DFT results

| Crystal | Symmetry | System | Method | Remark | Result | experimental value |
|---|---|---|---|---|---|---|
| NaLiSi4N6 | Cm | - | DFT (LDA) | doubtful: it includes the strain energy of another functional's geometry | excess enthalpy over a mechanical mixture of Cmc21 NaSi2N3 and Cmc21 LiSi2N3 12.41 meV per atom | - |
| pyrite PdSe2 | - | (100) slab, 12.4 Å film | MACE-MPA-0 (machine-learned potential) | - | surface energy σ 0.19 J/m2 | - |
| cubic CsPbBr3 | Pm-3m | - | HSE06@PBE | - | theoretical E_gap 2.15 eV | - |
| ordered Hf0.75Zr0.25O2 | Amm2 | - | HSEsol | - | theoretical widest band gap in the vicinity of the Fermi level 5.977 eV; theoretical E_gap (HOMO-LUMO) 5.977 eV | - |
| AlB2-type TaB2 | P6/mmm | neutral H interstitial, 24-atom cell, Ta-rich | DFT (LDA) | - | ΔEf 2.30 eV | - |
| Bi2CoAlO6 | Pmm2 | neutral oxygen vacancy (V_O) (next to 1 Al), 30-atom cell | rev-vdW-DF2 | not the ground state | average outward displacement of the defect's nearest neighbors 0.864 Å; largest displacement of a host atom 0.864 Å | - |
| Pt3Hg | Pm-3m | (111) slab, 11.6 Å film | optB88-vdW | - | DOS near EF (about ±0.2 eV) 1.053 states/eV per atom | - |
| GaAl3N4 | P-43m | C substituting for N, 1 in 16 | DFT-PBEsol | - | maximum local spin moment 0.292 μ_B | - |
| CdCuAl4O8 | F-43m | - | DFT-PBE | doubtful: it includes the strain energy of another functional's geometry | formation enthalpy -2.42 eV/atom | - |
| ordered AlSe0.5S0.5 | P-6m2 | neutral aluminum vacancy (V_Al) (next to 1 Al and 3 S), 32-atom cell | DFT (LDA) | doubtful: the moment doesn't fit the electron count, so bands are partly filled on this k-mesh | net spin magnetisation per cell 0.554 μ_B; maximum local spin moment 0.031 μ_B | - |
| Ru5Pt | Pmmn | - | SevenNet-0 (machine-learned potential) | - | volume 14.3 Å³ per atom | - |
| Zn3CdTe3Se | R3m | - | PET-OMAD-S (machine-learned potential) | - | formation enthalpy -0.44 eV/atom | - |
| LaYNb2O8 | C2 | - | revPBE | - | theoretical widest band gap in the vicinity of the Fermi level 3.653 eV; theoretical E_gap (HOMO-LUMO) 3.653 eV | - |
| HfZrSe3Te | Pm | - | PET-MAD-S 1.6 (machine-learned potential) | doubtful: it includes the strain energy of another functional's geometry | formation enthalpy -1.41 eV/atom | - |
| pyrite-type NiP2 | - | - | DFT-PBEsol | - | volume 13.1 Å³ per atom | NiP2 (C2/c): volume = 14.59 Å³/atom (diffraction) |
| Ga4AlAs2Sb3 | R3m | neutral Al-on-Sb antisite (site 3 of 3), 30-atom cell | DFT-PBE | - | average outward displacement of the defect's nearest neighbors -0.129 Å; largest displacement of a host atom 0.146 Å | - |
| Cs4PF | Pmn21 | (100) surface, 8.5 Å film | WC | - | surface energy σ 0.28 J/m2 | - |
| BiP2V3C6 | - | 2D slab | DFT-r2SCAN | doubtful: it includes the strain energy of another functional's geometry | mixing enthalpy ΔH_mix with respect to BiVC2 and PVC2 in the same 2D structure -93.19 meV per atom | - |
| NiO | Fm-3m | (001) slab, 4.2 Å film | rigid-ion Morse (force field) | not the ground state | surface energy σ 1.10 J/m2 | - |
| K2ClBr | P4/mmm | (110) surface, 13.1 Å film | HSE06@PBE | - | theoretical E_gap 5.73 eV | - |
| IrNi3Ge2Si2 | Pm | - | DFT-PBE | - | DOS near EF (about ±0.4 eV) 0.324 states/eV per atom | - |
| WMoTe3Se | - | sheet | optB88-vdW | - | formation enthalpy -0.17 eV/atom | - |
| AgCd | P-6m2 | (11-20) slab, 7.5 Å film | DFT-PBE | doubtful: it includes the strain energy of another functional's geometry | surface energy σ 0.68 J/m2 | - |
| FeCoNi2B4 | Pm | aluminum-for-iron substitution (Al_Fe), 1 in 4 | RPBE | doubtful: it includes the strain energy of another functional's geometry | substitution energy E_sub 1.21 eV | - |